alpha-potassium nitrate (space group Pnma, No. 62)
functional: GGA-PBE
E_f: -1.0 eV per atom
observed: formation enthalpy -493 kJ/mol (298 K)

CaAuN (space group P4₂/mmc, No. 131)
functional: r²SCAN
density: 7.93 g/cm3
energy above the convex hull of competing phases: 204 meV/atom
total DOS at the Fermi energy: 0.061 per eV per atom

cubic perovskite barium metasilicate (space group Pm3̄m, No. 221)
functional: r²SCAN
density: 6.51 g/cm3
energy above the convex hull of competing phases: 521 meV/atom
cohesive energy (E_coh): 5.77 eV per atom
observed: BaSiO3 (P212121): density 4.4 g/cm³

Tl2HgSnTe4 (space group C222)
functional: r2SCAN+rVV10
G-modulus: 10 GPa
elastic modulus (E): 27 GPa

K3P (space group P63/mmc)
functional: evGW0
calculated band gap: 1.2 eV

RbCuS (space group P6₃/mmc, No. 194)
functional: GGA-PBE
density: 4.17 g/cm3
cohesive energy (E_coh): 3.12 eV per atom

lithium manganese(III) oxide (space group I4₁/a, No. 88)
functional: r²SCAN
mean atomic volume: 9 Å3/atom
observed: LiMnO2 (Pmmn): volume 9.23 Å³/atom (diffraction)

PH₅Cl₄ (space group C2/m, No. 12)
functional: r2SCAN+D4
density: 1.62 g/cm3